Simulation summary

| Formula | Symmetry | System | expt. | Theory | Remark | Ionization energy [eV] |
|---|---|---|---|---|---|---|
| Sn₂Ge₃SeTe₄ | Imm2, orthorhombic | (1 0 0) surface plane, 6.3 Å thick | - | TM | - | 4.51 |
| BaCdO₂ | Pnma, orthorhombic | (0 0 1) surface plane, 17.9 Å thick | - | HSE03 | - | 5.91 |
| Sc₂Ga₃AlN₆ | C2/m, monoclinic | (1 0 0) surface plane, 9.1 Å thick | - | mBEEF | - | 4.49 |
| titanium dibromide (TiBr₂) | C2/m, monoclinic | freestanding sheet, 1 monolayer | - | rev-vdW-DF2 | - | 4.63 |
| GdAlO3 perovskite | Pnma | (100) surface, 10.6 Å film | - | DFT-PBEsol | - | 6.17 |
| BeHg₂Te₃ | Cmc2₁, orthorhombic | (1 0 0) surface plane, 19.6 Å thick | - | HISS | - | 5.60 |
| Ba₂CaTeO₆ | Fm-3m, cubic | (1 1 0) surface plane, 5.9 Å thick | - | DFT-PBEsol | - | 5.13 |
| BiSbTe₃ | R3m, rhombohedral | freestanding sheet, layer count 2 | - | r2SCAN+D4 | doubtful | 5.11 |
| Sb₂SSeTe | C2/m, monoclinic | freestanding sheet, layer count 3 | - | r2SCAN+D3(BJ) | - | 4.89 |
| germanium selenide (GeSe) | R-3m, rhombohedral | freestanding sheet, layer count 3 | GeSe (orthorhombic (GeS-type, Pnma)): ionisation energy = 5.47 eV (photoemission) | WC | doubtful | 4.02 |
| NaAlSe2 | C2/m | (001) surface, 5.6 Å film | - | HISS | - | 7.08 |
| ScSe2 | P-1 | sheet, 2 layers | - | HSE06+D3 | - | 6.70 |
| YInSe₃ | P2₁/m, monoclinic | (0 1 0) surface plane, 14.5 Å thick | - | DFT-PBEsol | - | 5.45 |
| Ca3STe2 | P63/mmc | (10-10) surface, 3.7 Å film | - | PBEsol+D3(BJ) | - | 3.59 |
| ordered Ga₀.₅Al₀.₅Se | - | freestanding sheet | - | vdW-DF2 | doubtful | 5.50 |
| V₂Pt₃S₃Se₇ | Cm, monoclinic | freestanding sheet, 1 monolayer | - | r2SCAN+D3(BJ) | doubtful | 5.39 |
| Pb₃SeTe₂ | Immm, orthorhombic | (0 0 1) surface plane, 20.1 Å thick | - | DFT (LDA) | - | 4.84 |
| In₂Ga₃P₄As | Cm, monoclinic | (0 1 0) surface plane, 6.0 Å thick | - | hybrid DFT (HSE06) | - | 5.64 |
| magnesium indium selenide (MgIn₂Se₄) | I-42m, tetragonal | (1 0 1) surface plane, 10.3 Å thick | - | DFT-PBEsol | - | 5.82 |
| LaCuO₃ | P2₁/c, monoclinic | (0 0 1) surface plane, 12.5 Å thick | - | HISS | - | 6.44 |
| InGaAsSb | Cm | (010) surface, 6.5 Å film | - | DFT (LDA) | - | 4.96 |
| TiGeO₄ | I-4m2, tetragonal | (1 0 0) surface plane, 5.6 Å thick | - | hybrid DFT (HSE06) | - | 7.79 |
| FeBi₂F₈ | C2/m, monoclinic | (1 0 0) surface plane, 9.3 Å thick | - | r2SCAN+rVV10 | - | 2.92 |
| ordered Ge₀.₂Si₀.₈ | I4₁/amd, tetragonal | (0 0 1) surface plane, 6.8 Å slab, dangling bonds saturated with H | - | DFT (r2SCAN) | - | 5.38 |
| ScBi₂AlO₆ | P2₁/c, monoclinic | (0 1 0) surface plane, 8.4 Å thick | - | HISS | - | 6.40 |
| CoO₈Cl₂ | - | freestanding sheet | - | r2SCAN+rVV10 | - | 7.66 |
| GaGeSe | R-3m, rhombohedral | freestanding sheet, layer count 2 | - | HISS | - | 5.61 |
| BaPdO₃ | C2/m, monoclinic | (1 1 0) surface plane, 9.7 Å thick | - | hybrid DFT (HSE06) | - | 4.90 |
| FrPbCO₃F | P-6m2, hexagonal | (11-20) surface plane, 8.1 Å thick | - | hybrid DFT (HSE06) | - | 6.26 |
| Na₂AgCl₃ | I4/mmm, tetragonal | (0 0 1) surface plane, 8.3 Å thick | - | hybrid DFT (HSE06) | - | 5.94 |
| ZnSeF | C2, monoclinic | (1 0 0) surface plane, 13.6 Å thick | - | HSEsol | - | 6.33 |
| ordered Si₀.₅Ge₀.₅ | P2₁/m, monoclinic | (0 1 0) surface plane, 3.9 Å slab, dangling bonds saturated with H | - | DFT-PBEsol | - | 4.96 |